Computed values

We ran r2SCAN meta-GGA on orthorhombic perovskite InYO3 (+1.5% shear deformation between [001] and [010]) and found that its lowest ω_opt(Γ) (< 0 if imaginary) is 48.22 1/cm, its orientationally averaged electronic relative permittivity εr,∞ is 4.222 and its n∞ (orientational average) is 2.055.

When Fe6Ta3ZrHf2 in Cmmm, No. 65 is calculated with r2SCAN+rVV10, the average volume per atom is 14.9 Å³ per atom.

We ran r2SCAN meta-GGA on InCaSr2C in P4/mmm, No. 123 and found that its lowest ω_opt(Γ) (< 0 if imaginary) is 52.78 1/cm.

When Pb2SrTe3 in P-3m1, No. 164 is calculated with DFT (PBEsol) (remark: doubtful), the static relative permittivity is 44.7.

When B2NP in R3m is calculated with SevenNet-l3i5 (machine-learned potential), the bulk modulus K is 185 GPa.

When SnSi6C in Pm, No. 6 is calculated with HSE06 hybrid DFT, the ΔHf is 0.27 eV/atom.

We ran vdW-DF3-opt2 on AuCs2Br in Fm-3m, No. 225 and found that its direction-averaged hole mass mh (harmonic mean) is 1.442 m0, its Hill shear modulus is 10.01 GPa, its E_Hill is 24.72 GPa, its elastic stiffness constant C11 is 28.40 GPa and its elastic stiffness constant C12 is 9.11 GPa.

When In2AuPd in P4/mmm, No. 123 (5 GPa) is calculated with DFT (PBEsol), the lowest ω_opt(Γ) (< 0 if imaginary) is 68.50 1/cm.

We ran DFT (PBEsol) on CrCuSe2 in R3m, No. 160 (5 GPa) and found that its net magnetization is 0.75 μ_B/atom.

When SiSe2 in I-42d is calculated with r2SCAN meta-GGA, the average volume per atom is 26.4 Å³ per atom. As measured, SiSe2 (Ibam) has a volume of 28.28 Å³/atom (diffraction).

When ZrHfCTe in P-6m2, No. 187 is calculated with DFT-LDA, the ΔHf is -1.01 eV/atom.

We ran SevenNet-l3i5 (machine-learned potential) on PtTiO4 in I4_1md, No. 109 and found that its Hill shear modulus is 72.14 GPa, its E_Hill is 195.5 GPa, its elastic stiffness constant C11 is 403.3 GPa, its elastic stiffness constant C12 is 44.40 GPa, its elastic stiffness constant C13 is 190.1 GPa and its elastic stiffness constant C33 is 406.1 GPa.